Computed values

Crystal & Symmetry & Case & Theory & Remark & Result & experimental value \\
\hline
Ca1 Li2 O4 Ti1 & I$\bar{4}$2m, no. 121 & - & PBEsol+D3(BJ) & without LO-TO splitting & highest Γ-point phonon frequency 715 cm-1 & - \\
Nb1 Pt4 W3 & I4/mmm, no. 139 & - & DFT (r2SCAN) & doubtful & DOS within ~0.2 eV of E$_{F}$ 0.650 states/eV per atom & - \\
ZnGeO3 & P-1 & - & r2SCAN+D3(BJ) & without LO-TO splitting & highest Γ-point phonon frequency 807 cm-1 & - \\
Ga1 N1 Ti2 & R$\bar{3}$m, no. 166 & - & hybrid DFT (HSE06) & - & V/N 12.8 A^3/atom & - \\
ordered In$_{1.5}$Al$_{0.5}$NAs & Cm, no. 8 & - & hybrid DFT (HSE06) & - & DOS within ~0.2 eV of E$_{F}$ 0.018 states/eV per atom & - \\
Au1 Nb6 Pt1 & Pm$\bar{3}$, no. 200 & - & DFT (r2SCAN) & - & polycrystalline longitudinal sound velocity 5.308 km/s; transverse wave speed c$_{T}$ in a polycrystalline solid 2.710 km/s; Debye temperature from elastic constants 348.2 K & - \\
AlSBr & Pmn21 & - & rVV10 & - & ΔE$_{f}$ -1.32 eV atom⁻¹ & - \\
Al1 Fe1 H6 & R$\bar{3}$, no. 148 & - & DFT-PBEsol & - & DOS within ~0.2 eV of E$_{F}$ 0.342 states/eV per atom; spin polarisation near the Fermi level -100 %; Hill shear modulus 27.28 GPa; E$_{VRH}$ 69.97 GPa; elastic stiffness coefficient c$_{11}$ 90.26 GPa; elastic stiffness coefficient c$_{12}$ 30.35 GPa & - \\
Al3 Ge1 Ru4 & P4/mmm, no. 123 & - & RPA@PBEsol & doubtful: it includes the strain energy of another functional's geometry & ΔE$_{f}$ -0.55 eV atom⁻¹ & - \\
Se1 Si1 Zr3 & Cmcm, no. 63 & +1.6% biaxial strain in the (001) plane & DFT-PBEsol & - & DOS within ~0.2 eV of E$_{F}$ 0.653 states/eV per atom; energy difference ΔE with respect to the unstrained lattice 5.264 meV/atom; average in-plane stress (σ$_{xx}$ + σ$_{yy}$)/2 (tensile > 0) 2.404 GPa & - \\
paratellurite (TeO$_{2}$) & - & -1% biaxial strain in the (110) plane & DFT (r2SCAN) & - & V/N 14.8 A^3/atom & unstrained TeO2 (P41212): volume = 14.70 Å³/atom (diffraction) \\
Co1 Cu4 Ta1 & F$\bar{4}$3m, no. 216 & - & DFT-PBEsol & - & V/N 12.0 A^3/atom & - \\
Mo1 Nb1 W4 & Amm2, no. 38 & - & PET-OMAD-S (machine-learned potential) & - & V/N 15.9 A^3/atom & - \\
Ba1 Bi1 Br1 Ca1 & R$\bar{3}$m, no. 166 & - & DFT-PBEsol & - & ΔE$_{f}$ -1.49 eV atom⁻¹ & - \\
Hg7 S5 Te2 & R3m, no. 160 & - & Stillinger-Weber (force field) & - & bulk modulus B$_{0}$ 58 GPa & - \\
Br6 In2 Rb1 Y1 & R3, no. 146 & - & DFT (r2SCAN) & - & frequency of the lowest Γ-point optical mode (negative values denote imaginary frequencies) 33.35 cm-1; ⟨ε$_{∞}$⟩ 3.449; directionally averaged long-wavelength refractive index 1.857 & - \\
Cu2 P2 Zr1 & P$\bar{3}$m1, no. 164 & +4.5% uniaxial strain along [0001] & PET-OMat-S (machine-learned potential) & - & V/N 15.9 A^3/atom & - \\
MoPt2-type VPt2 & Immm & - & DFT (r2SCAN) & - & lattice constant a 2.720 Å; b-axis length 3.795 Å; c-axis length 8.370 Å; calculated density 16.95 g/cm³; mean nearest-neighbour distance 2.688 Å; shortest V nearest-neighbour distance 2.693 Å & a = 2.73, b = 3.8, c = 8.323 Å (diffraction, on the paper's own axes) \\
Ba4 Mg1 Te5 & R$\bar{3}$m, no. 166 & - & PET-OMat-S (machine-learned potential) & - & bulk modulus B$_{0}$ 30 GPa & - \\
Mg1 Si2 Sr1 Zn2 & P$\bar{3}$m1, no. 164 & - & DFT (r2SCAN) & - & ρ$_{0λ}$ along c 110.1 10⁻¹⁶ Ω m² & - \\
Ni7Au & Fm-3m & - & MACE-MPA-0 (machine-learned potential) & - & V/N 11.8 A^3/atom & - \\
Mg3 Ni1 Pd2 & P4/mmm, no. 123 & - & MACE-MPA-0 (machine-learned potential) & - & largest normal-mode wavenumber at the simulation cell's Brillouin-zone center 281.3 cm-1 & - \\
Ag2 Ba1 Mg1 & R$\bar{3}$m, no. 166 & - & DFT (LDA) & - & ΔE$_{f}$ -0.25 eV atom⁻¹ & - \\
SnHgSe2 & Pmmn & - & optPBE-vdW & - & ΔE$_{f}$ -0.17 eV atom⁻¹ & - \\